Simulation summary

PBEsol gives CuRu₂Ti₃ [P4/mmm] a ΔH_f of -0.51 eV per atom.
HSE06 predicts that AgO₄SbZn [I4̄] has a computed band-gap energy of 2.06 eV.
r2SCAN gives Mn₆Ni₄PdPt₃ [P1] (remark: not the ground state) an electronic density of states near the Fermi level (within about 0.4 eV) of 0.517 states/eV per atom, a spin polarization ratio near the Fermi energy of -40.81 % and a largest atomic spin magnetic moment of 3.998 Bohr magnetons.
HSE06 gives Fe₂Pd [P3̄m1] (at the lattice parameters of Fe₂Ni) an electronic density of states near the Fermi level (within about 0.2 eV) of 0.373 states/eV per atom, a spin polarization ratio near the Fermi energy of -30.36 % and a largest atomic spin magnetic moment of 3.333 Bohr magnetons.
HSE06 gives Ca₄O₁₀Zr₃ [I4/mmm] (4 GPa) a computed band-gap energy of 4.76 eV.
r2SCAN gives HfO₈SiTi₂ [Pmmn] (at the lattice parameters of HfSn₂SiO₈) an absorption edge at α = 10 μm⁻¹ of 2.901 eV, a reflectivity at 589 nm of 20.18 %, a refractive index at 589 nm of 2.631, an Im(ñ) at 589 nm of 0.001, a refractive index at 193 nm of 2.313 and an Im(ñ) at 193 nm of 1.079.
PBEsol predicts that calcium molybdenum oxide (CaMoO₄) [I4₁/a] (16 GPa) has an average electron effective mass of 3.52 m_0.
LDA predicts that a two-dimensional (2D) nanosheet of Pb₂SSe has a ΔH_f of -0.41 eV per atom.
optPBE-vdW predicts that andalusite (Al₂O₅Si) (remark: doubtful: the differences between the cells may be largely numerical noise or rounding) has an average electron effective mass of 0.47 m_0.
r2SCAN gives Ba2Zn2GeSn [P-6m2] (+3% uniaxial strain along [0001]) an average volume per atom of 30.3 Å3/atom.
PBEsol predicts that C₅HfTi₃W [R3m] has an electronic density of states near the Fermi level (within about 0.2 eV) of 0.255 states/eV per atom.
r2SCAN predicts that BiN₂Y₂ [I4/mmm] (remark: doubtful: the cell is unstable against strain in DFT) has a second-order elastic constant C11 of 32.84 GPa, a second-order elastic constant C12 of 52.82 GPa, a second-order elastic constant C13 of 22.17 GPa, a second-order elastic constant C33 of 35.78 GPa and a second-order elastic constant C44 of 5.46 GPa.
r2SCAN predicts that GaSrZn₃ [I4mm] (under biaxial strain of +1.5% in the (110) plane) has a computed band-gap energy of 0.00 eV.
PBEsol predicts that Cd₃HgSTe₃ [R3m] has an electronic density of states near the Fermi level (within about 0.2 eV) of 0.447 states/eV per atom.
SevenNet-0 (machine-learned potential) gives Al₂As₃In₃N₂ [R3m] (under biaxial strain of -1.2% in the (0001) plane) a strain energy of 2.222 meV per atom and a mean biaxial stress (tension positive) of -1.382 GPa.
As measured, C12H4I4O2S4 (P-1) has a = 7.1, b = 7.729, c = 9.751 Å (single crystal, 300 K, synchrotron single-crystal X-ray diffraction, on the paper's own axes). r2SCAN+D3(BJ) predicts that C₁₂H₄I₄O₂S₄ [P1̄] (3 GPa) has a lattice parameter a of 6.591 Å, a unit-cell parameter b of 7.049 Å, a c of 9.440 Å, a theoretical density of 3.548 g/cm^3, an avg. NN distance r_NN of 1.423 Å and a minimum distance from H to its nearest neighbors of 1.077 Å.
r2SCAN predicts that germanium(IV) sulfide (GeS₂) [I4̄2d] (+2% (100) biaxial strain, out-of-plane dimension fixed) (remark: doubtful) has a harmonic average of the effective mass of holes over crystal directions of 1.396 m_0.
HSE06 gives Ca3HfTiO7 [I4mm] (at 8 GPa) a computed smallest direct gap of 3.786 eV.
PBEsol predicts that CoRu₇W₂ [P3m1] has an average volume per atom of 13.5 Å3/atom.
PBEsol predicts that FeInLa₂ [P4/mmm] has a magnetization M of 0.24 μB per atom.
r2SCAN predicts that Hf₃N₈Si₃ [C2] (under biaxial strain of +0.5% in the (001) plane) has an average volume per atom of 11.7 Å3/atom.
PBEsol+DMFT predicts that CaCuO2 [P21/m] (at 4 GPa) has a largest persistent d-electron local moment in the paramagnet of 0.845 Bohr magnetons and a max. instantaneous d moment of 0.936 Bohr magnetons.
rev-vdW-DF2 predicts that S₅Sn₄Te₃ [P3m1] (uniaxially strained by +2% along [11̄00]) has an average volume per atom of 26.3 Å3/atom.
WC predicts that FePdZr₂ [P4/mmm] (parallel spins) (remark: doubtful) has a magnetization M of 0.24 μB per atom.